Calculated properties

Task: estimate the rev-vdW-DF2 result for Se2SnZn (P4mm, no. 99).
Answer: volume 25.3 Å³ per atom

Task: estimate the r²SCAN result for Si8Ta3Ti (C222, no. 21) (-2.4% uniaxial strain along [010]).
Answer: volume 14.3 Å³ per atom

Task: estimate the PBE result for O4TiV (I-4m2, no. 119) (-0.5% uniaxial strain along [001]).
Answer: volume 11.3 Å³ per atom

Task: estimate the PET-OMat-S (machine-learned potential) result for HgSeSn2Te2 (P3m1, no. 156).
Answer: volume 29.8 Å³ per atom

Q: What does MACE-MPA-0 (machine-learned potential) give for BiCr2O6Y (R3, no. 146) (+2.4% biaxial strain in the (0001) plane)?
A: The volume is 13.2 Å³ per atom.

Q: What does PBEsol give for Cd2MgS4Zn (Pm, no. 6) (+1.2% biaxial strain in the (001) plane)?
A: The volume is 23.0 Å³ per atom.

Q: What does PBE give for ordered AlTe0.5Se0.5 (Fmmm, no. 69)?
A: The volume is 26.2 Å³ per atom.

Q: What does PBEsol give for O6Sr2TiZr (I4/m, no. 87)?
A: The volume is 12.7 Å³ per atom.

Task: estimate the PET-OMat-S (machine-learned potential) result for Mo3Ta2W2 (C2/m, no. 12) (-1.6% biaxial strain in the (001) plane).
Answer: volume 16.3 Å³ per atom

Task: estimate the PET-OMat-S (machine-learned potential) result for CaMg4Y (P-6m2) (-1.6% biaxial strain in the (0001) plane).
Answer: volume 26.4 Å³ per atom

Q: What does r²SCAN give for PdNiGeSi (Pm) (-2% uniaxial strain along [100])?
A: The volume is 14.0 Å³ per atom.

Task: estimate the r²SCAN result for B20 AlPt (P213, no. 198) (at 3 GPa).
Answer: volume 14.3 Å³ per atom

Q: What does LDA give for Al4As2PSb (Amm2, no. 38)?
A: The volume is 23.2 Å³ per atom.

Task: estimate the SevenNet-l3i5+D3(BJ) (machine-learned potential) result for ordered Sn0.5Si0.5O2 (P-6m2, no. 187).
Answer: volume 22.7 Å³ per atom

In experiments on F2Pb (Pnma), the volume is 15.91 Å³/atom (diffraction).
Q: What does rev-vdW-DF2 give for cotunnite-type F2Pb?
A: The volume is 16.1 Å³ per atom.

Q: What does PET-OMat-S (machine-learned potential) give for RhRu3 (Pmm2, no. 25)?
A: The volume is 13.8 Å³ per atom.

Task: estimate the PBE result for Ti3MoN2 (Pc).
Answer: volume 12.5 Å³ per atom

Task: estimate the PBEsol result for Co3Pd (Imm2) (-3% uniaxial strain along [100]).
Answer: volume 11.4 Å³ per atom

Q: What does SevenNet-0 (machine-learned potential) give for BiCuF4 (Cmmm, no. 65) (at 8 GPa)?
A: The volume is 14.5 Å³ per atom.

Task: estimate the CHGNet 0.3.0+D3(BJ) (machine-learned potential) result for ordered HfS0.5Se1.5 (P-3m1, no. 164) (+2% biaxial strain in the (0001) plane).
Answer: volume 23.6 Å³ per atom

Task: estimate the PBE result for CLi6Te (P-6m2, no. 187).
Answer: volume 15.9 Å³ per atom

Q: What does PBE+D3 give for ordered AlAs0.5Sb0.5 (P3m1, no. 156)?
A: The volume is 26.3 Å³ per atom.

Task: estimate the PBEsol result for BGa3Sb4 (R3m, no. 160).
Answer: volume 25.8 Å³ per atom

Task: estimate the RPBE result for AsB2Sb (P-4m2, no. 115).
Answer: volume 16.4 Å³ per atom

Task: estimate the r²SCAN result for ordered Zr0.5Ti4.5Ge3 (Amm2, no. 38) (at 3 GPa).
Answer: volume 16.1 Å³ per atom

Measurements on In2Te5 (C2/c) find a volume of 35.19 Å³/atom (diffraction).
Task: estimate the PBE result for In2Te5 (I4/m, no. 87).
Answer: volume 37.7 Å³ per atom

Task: estimate the PBEsol result for Ba2CeMoSe6 (P4/mmm, no. 123).
Answer: volume 28.9 Å³ per atom

Q: What does LDA give for ordered Si0.25Ge0.75 (P3m1, no. 156) (-1.5% biaxial strain in the (0001) plane)?
A: The volume is 20.9 Å³ per atom.

In experiments on KNbO3 (P4mm), the volume is 12.98 Å³/atom (diffraction).
Q: What does MACE-MPA-0 (machine-learned potential) give for rhombohedral KNbO3 (R3m)?
A: The volume is 13.7 Å³ per atom.

Q: What does LDA give for Au3Co2In3 (P3m1, no. 156) (+3% uniaxial strain along [0001])?
A: The volume is 18.9 Å³ per atom.

In the lab, InNi2 (P63/mmc) shows a volume of 12.97 Å³/atom (diffraction).
Q: What does LAK give for hexagonal InNi2 (P63/mmc, no. 194)?
A: The volume is 14.5 Å³ per atom.

Q: What does PET-MAD-S 1.6+D3(BJ) (machine-learned potential) give for AlBN2 (P-6m2, no. 187) (at 8 GPa)?
A: The volume is 10.5 Å³ per atom.